DFT results

SnBe2SiN4 (I-42m)
functional: SevenNet-0+D3(BJ) (machine-learned potential)
energy relative to the I-4 order: -20.09 meV/atom

perovskite potassium trifluoromagnesate (Pm-3m), (001)-plane biaxial strain: +3%, cell clamped out of plane
functional: PET-OMAD-S (machine-learned potential)
energy relative to the unstrained cell: 11.44 meV/atom
mean in-plane stress, positive in tension: 4.436 GPa

ordered Pt2Ge0.5Si0.5 (P-6m2)
functional: MS2
remark: doubtful: it includes the strain energy of another functional's geometry
formation energy: -0.30 eV/atom

Al3P2As (Imm2)
functional: DFT-PBEsol
hole mass (harmonic mean over directions): 0.308 m_e
shear modulus (Hill average): 43.60 GPa
Young's modulus (Hill average): 111.1 GPa

Ti2CdPb (Pmmm), -1.5% biaxial strain in the (001) plane
functional: WC
volume: 18.9 Å³/atom

Zn2SrSb2 (P-3m1)
functional: DFT-PBEsol
density: 5.814 g/cm³
mean distance to the nearest neighbour: 2.807 Å
lattice constant a: 4.475 Å
lattice constant c: 7.607 Å
mean distance from the Sb site to its 4 nearest neighbours: 2.706 Å
lab value: a = 4.503, c = 7.721 Å (polycrystal)

ordered Mg0.5Cd0.5S (P3m1), +0.5% strain applied along the [1-100] axis
functional: DFT-PBE
remark: without LO-TO splitting
highest zone-center phonon: 316 cm-1

ordered WSe0.25S1.75 (Cm)
functional: DFT-PBE
remark: doubtful
electron effective mass: 0.50 m_e